Formula & Space group & System & Theory & Remark & Result & experimental value \\
\hline
Hf3TiTa4Si4 & Amm2 & -3% uniaxial strain along [010] & BEEF-vdW & - & density of states within about 0.4 eV of the Fermi energy 0.498 states/eV per atom; energy difference ΔE with respect to the unstrained lattice 18.47 meV per atom; uniaxial stress (tension positive) -11.49 GPa & - \\
MgTi2O4 & Cmcm & +3% biaxial strain in the (001) plane, other dimensions held & GFN1-xTB (tight binding) & - & density of states within about 0.4 eV of the Fermi energy 1.044 states/eV per atom; energy difference ΔE with respect to the unstrained lattice 12.48 meV per atom; half-trace of the in-plane stress tensor (compression negative) 6.834 GPa & - \\
Hf4NbVSe6Te6 & P1 & - & rVV10 & doubtful & density of states within about 0.4 eV of the Fermi energy 0.436 states/eV per atom; maximum local spin moment 1.726 Bohr magnetons & - \\
HfZr$_{3}$STe$_{7}$ & P3m1 & -1.6% biaxial strain parallel to (0001) & rev-vdW-DF2 & - & density of states within about 0.4 eV of the Fermi energy 0.355 states/eV per atom; energy difference ΔE with respect to the unstrained lattice 3.580 meV per atom; half-trace of the in-plane stress tensor (compression negative) -1.283 GPa & - \\
monoclinic Nb$_{6}$C$_{5}$ & C2/m & - & HISS+SOC & - & density of states within about 0.4 eV of the Fermi energy 0.281 states/eV per atom & - \\
Zr4Ti4CuAg3 & I4mm & - & HSE06 hybrid DFT & - & density of states within about 0.4 eV of the Fermi energy 0.552 states/eV per atom & - \\
Cr$_{4}$AgHgSe$_{8}$ & F$\bar{4}$3m & - & PBEsol+SOC & - & density of states within about 0.4 eV of the Fermi energy 0.325 states/eV per atom; maximum local spin moment 2.925 Bohr magnetons; largest orbital moment magnitude on any atom 0.015 Bohr magnetons & - \\
Mg$_{2}$Ti$_{3}$GaO$_{8}$ & R$\bar{3}$m & lattice fixed to that of Mg$_{2}$Al$_{3}$GaO$_{8}$ & optPBE-vdW & - & density of states within about 0.4 eV of the Fermi energy 0.442 states/eV per atom & - \\
Rh$_{5}$Co$_{7}$ & P3m1 & - & HSE06 hybrid DFT & - & density of states within about 0.4 eV of the Fermi energy 0.445 states/eV per atom; spin polarization ratio near the Fermi energy -28.51 %; maximum local spin moment 2.289 Bohr magnetons & - \\
Al$_{4}$B$_{3}$N$_{3}$As$_{4}$ & R3m & - & DFT (PBEsol) & - & density of states within about 0.4 eV of the Fermi energy 0.195 states/eV per atom & - \\
Sn$_{2}$Si$_{4}$C$_{5}$Ge & Pmm2 & - & r2SCAN-L & - & density of states within about 0.4 eV of the Fermi energy 0.060 states/eV per atom & - \\
Cu2MgSnS3Se & Cc & on the lattice of Cu2CdSnS3Se & optB88-vdW & - & density of states within about 0.4 eV of the Fermi energy 0.374 states/eV per atom & - \\
Nb$_{4}$Mn$_{2}$Ir$_{4}$NiPtAl$_{4}$ & I$\bar{4}$2m & - & r2SCAN meta-GGA & - & density of states within about 0.4 eV of the Fermi energy 0.531 states/eV per atom & - \\
Fe$_{2}$Ni$_{9}$Pb & P4/mmm & - & mBEEF & - & density of states within about 0.4 eV of the Fermi energy 0.577 states/eV per atom; spin polarization ratio near the Fermi energy -51.75 %; maximum local spin moment 3.180 Bohr magnetons & - \\
4Hb-TaSe2 & P63/mmc & -2.4% uniaxial strain along [11-20] & HSE06+D3(BJ) & - & density of states within about 0.4 eV of the Fermi energy 0.428 states/eV per atom & - \\
TaNb$_{2}$Mo$_{2}$W$_{6}$ & Cm & - & r2SCAN meta-GGA & - & density of states within about 0.4 eV of the Fermi energy 0.425 states/eV per atom & - \\
Fe2Au5Si & Pbam & - & BEEF-vdW & not the ground state & density of states within about 0.4 eV of the Fermi energy 0.773 states/eV per atom; spin polarization ratio near the Fermi energy -59.72 %; maximum local spin moment 2.998 Bohr magnetons & - \\
LiNbIrAl & P4/nmm & - & DFT (PBEsol) & - & density of states within about 0.4 eV of the Fermi energy 0.555 states/eV per atom; relative energy vs. F$\bar{4}$3m ordering 413.2 meV per atom & - \\
ZnV2O4 & I41/amd & - & DFT (PBEsol) & - & density of states within about 0.4 eV of the Fermi energy 0.620 states/eV per atom; maximum local spin moment 1.536 Bohr magnetons & ordered moment = 0.65 μB (for V, 1.8 K, neutron powder diffraction) \\
LaMn$_{2}$Si$_{2}$N & Cmmm & -0.5% axial strain in the [100] direction & DFT (PBEsol) & - & density of states within about 0.4 eV of the Fermi energy 0.696 states/eV per atom; maximum local spin moment 1.842 Bohr magnetons; energy difference ΔE with respect to the unstrained lattice 0.302 meV per atom; uniaxial stress (tension positive) -1.417 GPa & - \\
TaGe2 & Pnma & +1.5% uniaxial strain along [100], other dimensions held & r2SCAN meta-GGA & - & density of states within about 0.4 eV of the Fermi energy 0.433 states/eV per atom; energy difference ΔE with respect to the unstrained lattice 3.123 meV per atom; uniaxial stress (tension positive) 4.003 GPa & - \\
NbWFe$_{2}$Co$_{8}$ & P$\bar{4}$m2 & +2.25% biaxial strain parallel to (100) & N12 & - & density of states within about 0.4 eV of the Fermi energy 1.423 states/eV per atom; spin polarization ratio near the Fermi energy -50.98 %; maximum local spin moment 2.545 Bohr magnetons & - \\
Ba$_{2}$Ir$_{3}$Pt & C2/c & - & DFT (PBEsol) & - & density of states within about 0.4 eV of the Fermi energy 0.914 states/eV per atom & - \\
SnSiNi$_{6}$Ge$_{4}$ & P6/mmm & - & r2SCAN meta-GGA & doubtful & density of states within about 0.4 eV of the Fermi energy 0.538 states/eV per atom & - \\